PBEsol run on Si4Ge3Sn (space group Cm), -3% biaxial strain in the (001) plane finished: atomic volume = 22 Å³/atom
MACE-MPA-0 (machine-learned potential) run on Pb2MgSn3Se6 (space group C2/m) finished: atomic volume = 28 Å³/atom
r²SCAN run on In2AlBN4 (space group Amm2) finished: atomic volume = 11 Å³/atom
HISS run on AgHg2InSe4 (space group I-42m), -3% biaxial strain in the (001) plane finished: atomic volume = 28 Å³/atom
r²SCAN run on RbLiMgSe2 (space group I-4m2) finished: atomic volume = 26 Å³/atom
PBEsol run on hexagonal ZnS, +1% biaxial strain in the (10-10) plane finished: atomic volume = 19 Å³/atom [measured: unstrained ZnS (P63mc): volume = 19.81 Å³/atom (diffraction)]
HSEsol run on CrB-type YGe, -0.8% biaxial strain in the (001) plane finished: atomic volume = 22 Å³/atom
HSE06 run on Sr4Ta2O9 (space group P63/m) finished: atomic volume = 16 Å³/atom
MACE-MPA-0 (machine-learned potential) run on PbH2CdO2Cl2 (space group P3m1) finished: atomic volume = 18 Å³/atom
N12 run on rock-salt PbTe (space group Fm-3m), +2.25% uniaxial strain along [110] finished: atomic volume = 34 Å³/atom [measured: unstrained PbTe (Fm-3m): volume = 33.90 Å³/atom (diffraction)]
r²SCAN+rVV10 run on RuAu3 (space group Pm-3m) finished: atomic volume = 16 Å³/atom
optB88-vdW run on W2GeC (space group P63/mmc) finished: atomic volume = 14 Å³/atom
HISS run on HfTi2FeOs2Al6 (space group Imm2) finished: atomic volume = 14 Å³/atom
optPBE-vdW run on SrIrCoSi2 (space group I-4m2) finished: atomic volume = 18 Å³/atom
PBEsol+U run on Tl2CdZnF6 (space group Fm-3m) finished: atomic volume = 15 Å³/atom
rVV10 run on ScOI (space group C2/m) finished: atomic volume = 23 Å³/atom
LAK run on SrCaPtZn (space group F-43m) finished: atomic volume = 26 Å³/atom
r²SCAN run on Mg3Cd3HfO8 (space group C2/m) finished: atomic volume = 12 Å³/atom
r²SCAN run on Ba2HfPtO6 (space group Fm-3m) finished: atomic volume = 14 Å³/atom
r²SCAN run on MoAs2 (space group Fd-3m) finished: atomic volume = 52 Å³/atom [measured: MoAs2 (C2): volume = 16.77 Å³/atom (diffraction)]
r²SCAN run on InGaAl2N3As (space group Pm) finished: atomic volume = 14 Å³/atom
SevenNet-l3i5 (machine-learned potential) run on Ti3Al5 (space group P4/mmm) finished: atomic volume = 16 Å³/atom
HSE06 run on Ge4C (space group R3m), +3% biaxial strain in the (0001) plane finished: atomic volume = 19 Å³/atom
rVV10 run on Sr2H4Se3S (space group Cm) finished: atomic volume = 24 Å³/atom